Ba2 F6 Zn1 (No. 164), uniaxially strained by +0.75% along [0001] | HISS | theoretical band gap: 9.4 eV
Ba2 O6 Ta1 Tl1 (No. 225), uniaxially strained by +0.8% along [001] | HSE06 | theoretical band gap: 4.0 eV
Ag1 F6 Ga1 Rb1 (No. 5) | LDA | theoretical band gap: 0.0 eV
Au1 Ba1 O2 (No. 12) | r²SCAN+D3(BJ)-ATM | theoretical band gap: 0.0 eV
Ba1 O8 Pd1 V2 (No. 147), biaxial ε∥ = +1%, (11-20) plane | PBEsol+DMFT | theoretical band gap: 2.5 eV
La1 Ni1 Sr2 (No. 99), in the Ca₂LaNi lattice | HISS | theoretical band gap: 0.0 eV
Ge1 Si1 Ti1 (No. 22) | HSE06 | theoretical band gap: 0.0 eV
beta-gallium selenide (No. 194), at 1 gigapascals | vdW-DF2 (remark: doubtful: the gap is so narrow that the bands may be crossed or inverted) | theoretical band gap: 0.1 eV [measured: GaSe (P63/mmc) at ambient pressure: band gap 2.01 eV (295 K, photoluminescence peak)]